KSrCO$_{3}$F (No. 187), ε_[0001] = +4.5%, uniaxial; DFT (PBEsol); unit-cell parameter a: 5.206 Å; unit cell dimension c: 4.906 Å; calculated density: 2.966 g/cc; average nearest-neighbor distance ⟨d$_{NN}$⟩: 1.870 Å; minimum first-shell coordination distance d$_{min}$ of Sr: 2.453 Å; maximum distance from Sr to its first-shell neighbors: 2.611 Å [measured: unstrained KSrCO3F (P-6m2): a = 5.26, c = 4.696 Å]
PF5 (P63/mmc), on the lattice of AsF5; r²SCAN+D3(BJ) (remark: doubtful); electron effective mass m*: 0.71 m₀
Pb$_{2}$TiMnO$_{6}$ (No. 123); DFT (r2SCAN) (remark: doubtful: it includes the strain energy of another functional's geometry); enthalpy of formation: -2.13 eV atom⁻¹
TaTi$_{2}$VO$_{8}$ (No. 47); DFT (PBEsol); electronic density of states near the Fermi level (within about 0.4 eV): 0.435 states/eV per atom; spin polarization P close to the Fermi level: 60.72 %; largest local magnetic moment (spin contribution): 1.332 Bohr magnetons
Cd$_{2}$MgS$_{3}$ (No. 156), (0001) in-plane biaxial strain of +1.2%; HSE06@PBE; calculated direct gap E$_{g}$,dir: 2.528 eV
Sr$_{2}$TiZrO$_{6}$ (No. 123), at a pressure of 3 GPa; DFT (PBEsol); volumetric change: -1.660 %
Cs$_{2}$SiF$_{6}$ (No. 225), at a pressure of 10 GPa; DFT (r2SCAN); average volume per atom: 15.2 Å3/atom [measured: Cs2SiF6 (Fm-3m) at ambient pressure: volume 19.52 Å³/atom (diffraction)]
Co2PtNi5 (P4/mmm); DFT (r2SCAN) (remark: doubtful: it includes the strain energy of another functional's geometry); enthalpy of formation: -0.03 eV atom⁻¹
ZrNb$_{2}$ (No. 227); DFT (r2SCAN); average volume per atom: 20.1 Å3/atom
Na$_{3}$OCl (No. 221), in the Na$_{3}$OBr lattice; DFT (PBE); calculated direct gap E$_{g}$,dir: 1.936 eV
SnZrO$_{3}$ (No. 221), in the PbZrO$_{3}$ lattice; DFT (LDA); single-crystal elastic constant C44: 57.04 GPa; ν (Hill average): 0.305; speed of sound (longitudinal, polycrystalline): 6.756 km s⁻¹; aggregate shear-wave velocity V$_{S}$: 3.578 km s⁻¹; Debye temperature from elastic constants: 495.6 K
CoNi3Si8 (C2/m), +2% biaxial strain in the (100) plane; DFT (PBE); electronic density of states near the Fermi level (within about 0.4 eV): 0.217 states/eV per atom
La$_{2}$BiFeO$_{6}$ (No. 187); MACE-MPA-0 (machine-learned potential); lowest optical phonon frequency at Γ (imaginary shown as negative): 38.73 cm-1
TiSi (No. 65), sheared by +2.25% between the [010] and [001] axes; PET-OMAD-S (machine-learned potential); E(ε) − E(0): 0.704 meV/atom; tangential stress: 0.680 GPa
RuCoNi (No. 156); DFT (PBEsol); unit-cell parameter a: 2.557 Å; unit cell dimension c: 6.112 Å; calculated density: 10.50 g/cc; average nearest-neighbor distance ⟨d$_{NN}$⟩: 2.481 Å; minimum first-shell coordination distance d$_{min}$ of Co: 2.467 Å; maximum distance from Co to its first-shell neighbors: 2.557 Å
GaIn3As2Sb2 (P3m1); DFT (PBEsol); calculated density: 5.588 g/cc; average nearest-neighbor distance ⟨d$_{NN}$⟩: 2.653 Å; unit-cell parameter a: 4.375 Å; unit cell dimension c: 14.48 Å; mean distance between the indium site and the 4 closest atoms: 2.718 Å
ordered Si$_{2.5}$Sn$_{0.5}$C$_{2}$ (No. 160), at a pressure of 3 GPa; DFT (LDA); electronic density of states near the Fermi level (within about 0.2 eV): 0.221 states/eV per atom
Al$_{5}$P$_{2}$As$_{2}$Sb (No. 44); GFN1-xTB (tight binding); average volume per atom: 22.1 Å3/atom
Y$_{2}$InGaN$_{4}$ (No. 160); DFT (PBEsol); lowest optical phonon frequency at Γ (imaginary shown as negative): 21.24 cm-1
Ti2GaAl (P4/mmm), +2.25% biaxial strain in the (001) plane, other dimensions held; MACE-MPA-0 (machine-learned potential) (remark: without LO-TO splitting); top zone-centre optical mode: 263 cm-1
Mg3FeSi2O8 (Pmc21), +2.25% uniaxial strain along [010]; DFT (r2SCAN); average volume per atom: 10.6 Å3/atom
LiAgIn$_{2}$S$_{4}$ (No. 82); DFT (PBEsol) (remark: doubtful); average high-frequency dielectric constant: 6.348
Zr$_{2}$Ge$_{2}$SeS (No. 99); DFT (PBE) (remark: doubtful); electronic density of states near the Fermi level (within about 0.2 eV): 0.144 states/eV per atom
Zr2SnPtS8 (C2/c); revPBE; electron effective mass m*: 0.70 m₀